DFT results

According to PET-OMAD-S (machine-learned potential), AuSn2 (#15) has a volume of 23 Å³/atom. In the lab, AuSn2 (Pbca) shows a volume of 23.88 Å³/atom (diffraction).
At the DFT-PBEsol level, Hf substituting for V in Y2V2O7 (Fd-3m) (1 in 8) shows a density of states within about 0.4 eV of the Fermi level of 0.368 states/eV per atom, a spin polarisation near the Fermi level of 96.97 %, a net spin moment of the cell of 7 μB and a largest spin moment on one atom of 1.028 μB.
At the DFT-PBEsol level, a MoAs2(010) slab (#12) (4.9-Å-thick slab) shows a calculated band gap of 0.0 eV. Experimentally, bulk MoAs2 (C2/m) has a band gap of 0 eV (a metal, no gap).
At the DFT-r2SCAN level, V_Ge (q = 0) in CuGe (#194) (periodic cell with 32 atoms) shows a mean outward shift of the defect site's first shell of neighbours of 0.069 Å and a largest shift of a host atom of 0.140 Å.
At the DFT-r2SCAN level, Ag3Cu2Al2 (#160) shows a lattice constant a of 2.830 Å, a lattice constant c of 45.89 Å, a density of 7.901 g/cm³, a mean distance to the nearest neighbour of 2.679 Å and a shortest distance between two atoms of 2.540 Å.
According to vdW-DF-cx, KLiHgF6 (#149) has a density of states within about 0.2 eV of the Fermi level of 1.144 states/eV per atom, a shear modulus (Hill average) of 8.13 GPa, a Young's modulus (Hill average) of 21.92 GPa, an elastic constant C11 of 38.09 GPa, an elastic constant C12 of 23.79 GPa and an elastic constant C13 of 18.29 GPa.
According to SevenNet-0 (machine-learned potential), RuIr8 (#139) has a shear modulus (Hill average) of 64.19 GPa, a Young's modulus (Hill average) of 180.2 GPa, an elastic constant C11 of 410.5 GPa, an elastic constant C12 of 238.5 GPa, an elastic constant C13 of 281.9 GPa and an elastic constant C33 of 369.7 GPa.
At the MACE-MPA-0 (machine-learned potential) level, Zr3ZnO (#63) shows a shear modulus (Hill average) of 59.70 GPa, a Young's modulus (Hill average) of 157.1 GPa, a Poisson's ratio (Hill average) of 0.316, a longitudinal speed of sound in a polycrystal of 5.687 km/s, a transverse speed of sound in a polycrystal of 2.950 km/s and an elastic Debye temperature of 380.9 K.
According to DFT-r2SCAN, Ge_In (next to 4 As) in In2Ga5P2As5 (#1) (1 of 4 replaced) (remark: doubtful) has a substitution energy of 1.4 eV.
According to DFT-HSE06, a neutral Mn interstitial in MgMnSn4 (Fmmm) (24-atom cell) has a density of states within about 0.4 eV of the Fermi level of 0.389 states/eV per atom, a spin polarisation near the Fermi level of -1.27 %, a net spin moment of the cell of 3.968 μB and a largest spin moment on one atom of 4.082 μB.
At the DFT-PBEsol level, S_Cl (site 2 of 2) in Na2CaPbCl6 (#146) (1 of 18 replaced) shows a net spin moment of the cell of 1 μB and a largest spin moment on one atom of 0.449 μB.
At the DFT-HSE06 level, the (110) surface of AuGa (Pnma) (9.3 Å film) (remark: doubtful: it includes the strain energy of another functional's geometry) shows a surface energy of 0.8 J/m2.
At the DFT-HSE06 level, Pb10S9Se (C2/m) shows a calculated widest gap near the Fermi level of 0.842 eV and a calculated gap between filled and empty levels of 0.842 eV.
At the DFT-r2SCAN level, Pt_Rh (site 2 of 4) in Ca3Rh8In (#160) (1 of 32 replaced) shows a substitution energy of -1.1 eV.
At the N12 level, As_Se in GaPSe4 (#112) (1 of 32 replaced) shows a net spin moment of the cell of 1 μB and a largest spin moment on one atom of 0.137 μB.
According to DFT-HSE06, a Ba3Zn2Ge4(001) slab (#12) (8.9-Å-thick slab) has a calculated band gap of 0.0 eV.
According to DFT-HSE06, V_Na (q = 0) (next to 2 Cl and 4 H) in Na5HCl4 (#139) (30-atom host supercell, chemical potentials taken from the elemental phases) (remark: doubtful: it includes the strain energy of another functional's geometry) has a defect formation energy of 3.0 eV.
According to DFT (LDA), Al_Mg (q = 0) in MgLaGa2Al (#119) (periodic cell with 25 atoms) has a density of states within about 0.4 eV of the Fermi level of 0.416 states/eV per atom.
At the DFT-PBEsol level, Na2RaSnSe4 (I-42m) shows a bulk modulus of 28 GPa.
At the optB88-vdW level, Ti2Pd2Ag (#127) shows a density of states within about 0.2 eV of the Fermi level of 0.956 states/eV per atom.
At the DFT-HSE06 level, the (11-20) surface of NaBeP (P-6m2) (3.7 Å film) shows a surface energy of 0.9 J/m2.
According to HSEsol, NbMo (#129) has a density of states within about 0.2 eV of the Fermi level of 0.522 states/eV per atom.
According to PBEsol+D3, CsLiPbSe2 (#12) has a hole mass (harmonic mean over directions) of 1.525 m_e.
According to DFT-r2SCAN, CrCo5As (#123) (remark: doubtful) has a lattice constant a of 3.635 Å and a lattice constant c of 6.189 Å.
At the DFT-r2SCAN level, Sn4As3S (Cmmm) shows a density of states within about 0.4 eV of the Fermi level of 0.394 states/eV per atom.
According to PET-OMat-S (machine-learned potential), Ga_Al (next to 6 Al, 4 Ni and 4 Ru) in RuRhNiAl3 (#99) (1 of 12 replaced) has a substitution energy of 0.7 eV.
At the DFT-PBEsol level, a neutral Y vacancy in Y3NiIn3Si2 (P31m) (27-atom cell) shows a density of states within about 0.4 eV of the Fermi level of 0.434 states/eV per atom.
At the DFT-PBEsol level, Cu substituting for Pd (site 4 of 4) in YTi2Pd9 (P4/mmm) (1 in 18) shows a substitution energy of 0.7 eV.
According to DFT-PBEsol, a BaPtSi3(100) slab (#107) (4.4-Å-thick slab) has a surface energy of 1.0 J/m2.
According to SCAN+rVV10, a MnFe6Al5(010) slab (#65) (12.0-Å-thick slab) (remark: doubtful: it includes the strain energy of another functional's geometry) has a surface energy of 2.1 J/m2.
At the DFT-HSE06 level, V_Nb (q = 0) (site 2 of 2) in ZrNb2N3 (#155) (48-atom host supercell, chemical potentials taken from the elemental phases) (remark: doubtful: it includes the strain energy of another functional's geometry) shows a defect formation energy of 1.3 eV.
At the DFT-r2SCAN level, BaCaCdAs2 (#36) shows a hole mass (harmonic mean over directions) of 0.269 m_e.